Calculated properties

tetragonal Nb$_9$Fe$_2$Ni$_2$Si (I4/mcm) by GGA-PBE -> calculated gap between filled and empty bands at the mesh's k-points, which can be wider than the band gap (0 if under 0.1 eV) 0.00 eV
BaSrHf2O6 (P4/mmm), P4/mmm order with 67% unlike pairs by rev-vdW-DF2 -> calculated band gap 3.70 eV
orthorhombic V$_2$O$_5$ (Pbam), under 10 GPa by GGA-PBE -> calculated smallest direct gap 0.584 eV [experiment: V2O5 (Pmmn) at ambient pressure: smallest direct gap = 2.3 eV (powder, diffuse reflectance)]
monoclinic Sn$_3$S$_2$Se$_4$ (C2/m) by LDA (remark: doubtful: it includes the strain energy of another functional's geometry) -> energy of formation -0.38 eV per atom
tetragonal Sc$_2$MnAlO$_6$ (P4/mmm) by PET-OMat-S (machine-learned potential) (remark: without LO-TO splitting) -> top optical phonon 830 cm⁻¹
Sn2HfRuO6 (Fm-3m) by MACE-MPA-0 (machine-learned potential) -> lowest optical phonon at the zone centre (negative if imaginary) -156.8 cm⁻¹
MgBi2 (P6/mmm) by PBE+D3 (remark: doubtful) -> density of states within about 0.2 eV of the Fermi level 0.612 states/eV per atom, mean Fermi velocity 8.610 10⁵ m/s
SnSeS, atomically thin sheet by GGA-PBEsol -> ionization potential 6.28 eV